Calculated properties

## L10 IrMn [P4/mmm, tetragonal]
PBE results
cell volume per atom: 13.3 A^3/atom
experimental value: volume 13.53 Å³/atom (diffraction)

## AlB4N4P [R3m, rhombohedral]
LDA results
cell volume per atom: 7.7 A^3/atom

## TlInS2-III [P63/mmc]
PBEsol results
unit cell dimension a: 3.833 angstrom
lattice parameter c: 14.67 angstrom
ρ_calc: 6.822 g/cm³
mean NN distance: 2.765 angstrom
experimental value: a = 3.81, c = 14.91 Å (diffraction)

## Hf5N5O2 [C2/m], -1% uniaxial strain along [010]
LDA results
electronic density of states near the Fermi level (within about 0.4 eV): 0.120 states/eV per atom

## Au2InAs [Pmn21]
PBEsol results
remark: doubtful: it includes the strain energy of another functional's geometry
E_form: -0.04 eV per atom

## HgZn3Te4 [Amm2], -1% uniaxial strain along [010]
HSE06@PBE results
calculated direct gap E_g,dir: 1.471 eV

## VCuCl2F [C2/m, monoclinic], at 6 GPa
WC+U results
magnetization M: 0.00 Bohr magnetons per atom

## Cs2HF [R-3m, rhombohedral], +2.4% uniaxial strain along [0001], other dimensions held
LDA results
E_strained − E_unstrained: 1.634 meV per atom
stress along the uniaxial loading direction (positive for tension): 0.799 GPa

## ordered Ge0.2Si0.8C [R3m, rhombohedral]
PBE results
hole effective mass (harmonic mean over directions): 0.579 mₑ

## Ru2CoPdSi8 [R3m, rhombohedral]
PBEsol results
unit cell dimension a: 3.786 angstrom
lattice parameter c: 41.73 angstrom
ρ_calc: 5.696 g/cm³
mean NN distance: 2.373 angstrom
shortest Si nearest-neighbour distance: 2.232 angstrom
longest center-to-vertex distance in the Si coordination polyhedron: 2.720 angstrom

## La3AgSiS7 [P63, hexagonal]
r²SCAN results
ρ_calc: 4.661 g/cm³
mean NN distance: 2.430 angstrom
unit cell dimension a: 10.48 angstrom
lattice parameter c: 5.816 angstrom
Si-site bond length averaged over the 4 nearest neighbours: 2.129 angstrom
experimental value: a = 10.39 Å (hexagonal)

## ordered CdSe0.5Te0.5 [P-4m2, tetragonal], -2.4% biaxial strain in the (001) plane, other dimensions held
PET-OMAD-S+D3(BJ) (machine-learned potential) results
remark: without LO-TO splitting
ω_max(Γ): 200 cm-1

## KLaSn2O6 [P4/mmm, tetragonal], started as P4/mmm
r²SCAN results
unit cell dimension a: 4.050 angstrom
lattice parameter c: 8.157 angstrom
ρ_calc: 6.347 g/cm³
mean NN distance: 2.183 angstrom
minimum distance from Sn to any other atom: 2.003 angstrom

## HfPtSi2 [Pmn21, orthorhombic], -2.4% biaxial strain in the (001) plane
PBE results
unit cell dimension a: 4.005 angstrom
length of lattice vector b: 5.632 angstrom
lattice parameter c: 5.451 angstrom
ρ_calc: 11.61 g/cm³
mean NN distance: 2.550 angstrom
shortest Pt nearest-neighbour distance: 2.488 angstrom

## KNa5S6 [Amm2]
LDA results
hole effective mass (harmonic mean over directions): 1.028 mₑ

## PdAu [R-3m], -1.5% biaxial strain in the (10-10) plane, other dimensions held
PBEsol results
mean NN distance: 2.768 angstrom
shortest Au nearest-neighbour distance: 2.768 angstrom
longest center-to-vertex distance in the Au coordination polyhedron: 2.807 angstrom

## SnPtS4 [P2/m], +2% biaxial strain in the (001) plane, other dimensions held
PET-OMAD-S+D3(BJ) (machine-learned potential) results
E_strained − E_unstrained: 6.540 meV per atom
average in-plane stress (σ_xx + σ_yy)/2 (tensile > 0): 2.661 GPa

## Ti3Nb3SnSb [R3, rhombohedral]
r²SCAN results
remark: doubtful: it includes the strain energy of another functional's geometry
E_form: -0.33 eV per atom

## InGaAl2N4 [Pm], -1% biaxial strain in the (001) plane
PBE results
hole effective mass (harmonic mean over directions): 0.563 mₑ
E_strained − E_unstrained: 2.577 meV per atom
average in-plane stress (σ_xx + σ_yy)/2 (tensile > 0): -3.313 GPa

## BaMoP2O8 [C2/m, monoclinic], -0.8% biaxial strain in the (001) plane
PBE results
remark: doubtful: differences from other cells or methods may come from unequal k-meshes, smearings or other settings
maximum local spin moment: 1.567 μB
experimental value: BaMoP2O8 (C2/m): ordered moment 1.42 μB (for Mo, with a calculated covalent form factor, at 1.5 K, by neutron diffraction, on a powder)

## ordered CdS0.5Se0.5 [P3m1, trigonal], +0.8% biaxial strain in the (10-10) plane
LDA results
remark: doubtful: the gap is so narrow that the bands may be inverted
hole effective mass (harmonic mean over directions): 0.164 mₑ

## AuGaO2 [P4/mmm, tetragonal]
LDA results
cell volume per atom: 12.5 A^3/atom

## MgZn5O6 [P31m, trigonal]
PBE0@PBE results
calculated direct gap E_g,dir: 3.609 eV

## CoPt2RuSi4 [Pm, monoclinic], at 3 GPa
PBEsol results
electronic density of states near the Fermi level (within about 0.2 eV): 0.296 states/eV per atom
maximum local spin moment: 0.066 μB